Simulation summary

r²SCAN+U predicts that AlCoAg2F7 in C2/c has a formation enthalpy of -2.5 eV atom⁻¹.
HSE06 predicts that GaAu3O4 in Cmmm has a calculated Eg (direct) of 0.78 eV.
derived from G0W0@HSE06 predicts that Cs4VS5 in C2/m (start: HSE06) has an Eg(G0W0) − Eg(HSE06) of 1.12 eV.
r²SCAN+rVV10 predicts that GaAt3 in C2/m has an atomic volume of 44 Å^3/atom.
r2SCAN predicts that GaSiO2 in P2_1/c has a mass density of 3.47 g/cc, an E_hull (compound itself excluded from the hull) of 275 meV atom⁻¹ and a cohesive energy (E_coh) of 5.29 eV atom⁻¹.
HSE06 gives NaFe4In5Mo6O32 in P1 (remark: with a line 85% as strong at 623 cm⁻¹) a HSE06 frequency of the strongest IR mode of 838 1/cm.
r2SCAN predicts that AuCrMg2 in C2/m has a largest site-resolved magnetic moment of 3.15 μB, a magnetization of 0.00 T and a magnitude of the spin polarisation of the Fermi-level density of states of 0.00 %.
r2SCAN gives the (311) surface of Mn2TiSn in Fm-3m a γ_surf of 1.5 J m-2.
r2SCAN predicts that SrP2Se6 in P-1 has a net magnetic moment μ of 0.0 Bohr magnetons per atom.
r²SCAN+U gives orthorhombic VCaO3 a G-modulus of 96 GPa and a tensile modulus of 246 GPa.
r2SCAN predicts that WAl2N4 in Pc has a mass density of 5.36 g/cc, an E_hull (compound itself excluded from the hull) of 155 meV atom⁻¹ and a cohesive energy (E_coh) of 5.88 eV atom⁻¹.
r2SCAN predicts that Sn2ZnV2 in Amm2 has an atomic volume of 19 Å^3/atom.
r²SCAN+U predicts that InNiBaO4 in P2_1/c (remark: the magnetic order is undecided) has a net magnetic moment μ of 0.1 Bohr magnetons per atom.
r²SCAN+rVV10 predicts that AsTeF in Cmc2_1 has a net magnetic moment μ of 0.0 Bohr magnetons per atom.
r2SCAN predicts that ZrLa2O5 in C2/m has a formation enthalpy of -3.7 eV atom⁻¹.
r²SCAN+rVV10 predicts that Sn in Pm-3m has a mass density of 7.02 g/cc, a cohesive energy (E_coh) of 3.37 eV atom⁻¹ and a total DOS at the Fermi energy of 0.534 per eV per atom. As measured, Sn (body-centred tetragonal, I41/amd) has a density of 7.28 g/cm³. As measured, Sn (β (body-centered tetragonal), I41/amd) has a cohesive energy of 3.1 eV per atom.
r²SCAN+U+rVV10 gives Mn2Rb7I11 in C2 a K0 of 11 GPa.
r2SCAN gives AlPtCo in Cmcm a mass density of 11.51 g/cc, an E_hull (compound itself excluded from the hull) of 143 meV atom⁻¹, a cohesive energy (E_coh) of 5.26 eV atom⁻¹ and a total DOS at the Fermi energy of 0.40 per eV per atom.
HSE06 gives MoMg3N4 in C2 a calculated band gap of 2.5 eV.
r²SCAN+rVV10 gives Sc3AsO6 in P21/m a formation enthalpy of -3.2 eV atom⁻¹.
r²SCAN+U+rVV10 predicts that CoWO3(SeO4) in Pmmn has a mass density of 5.60 g/cc and an E_hull (compound itself excluded from the hull) of 49 meV atom⁻¹.
r2SCAN gives baddeleyite-type TiO2 in P21/c a K0 of 186 GPa. In experiments on it, the bulk modulus is 290 GPa (powder, high-pressure X-ray diffraction).
r²SCAN+U gives Mo3O8 in C2/m an energy lowering from the most stable collinear to a spiral spin structure of 0.0 meV per magnetic atom, a twist rate of the spin spiral of 0 ° per nm and a deviation from collinearity of the nearest mutually rotated spins in the spin spiral of 0.00 °.
r2SCAN gives ReLi2Cl6 in P-31m a mass density of 3.70 g/cc and a cohesive energy (E_coh) of 3.42 eV atom⁻¹.
r²SCAN+rVV10 gives V2MgSe3 in P6_3/mcm a K0 of 81 GPa.
r2SCAN predicts that a (10-18)-oriented Os3V5B12 surface in P-6m2 has a γ_surf of 3.0 J m-2.
r2SCAN gives Pd2IrFe in P4/mmm a formation enthalpy of 0.0 eV atom⁻¹.
r2SCAN predicts that ZnCuSrF7 in C2/c has a net magnetic moment μ of 0.0 Bohr magnetons per atom.
r²SCAN+rVV10 gives TiV2S7 in P21/m a formation enthalpy of -1.1 eV atom⁻¹.
r²SCAN+U predicts that Ti3Mg3O8 in C2/m has a K0 of 161 GPa.
DD-RSH-CAM gives AlPO4 in I4_1 a calculated band gap of 9.9 eV. In the lab, AlPO4 (phase not stated) shows an optical gap of 8.1 eV.
r2SCAN predicts that tetragonal YLiO2 has an atomic volume of 13 Å^3/atom. Experimentally, YLiO2 (P21/c) has a volume of 12.87 Å³/atom (diffraction).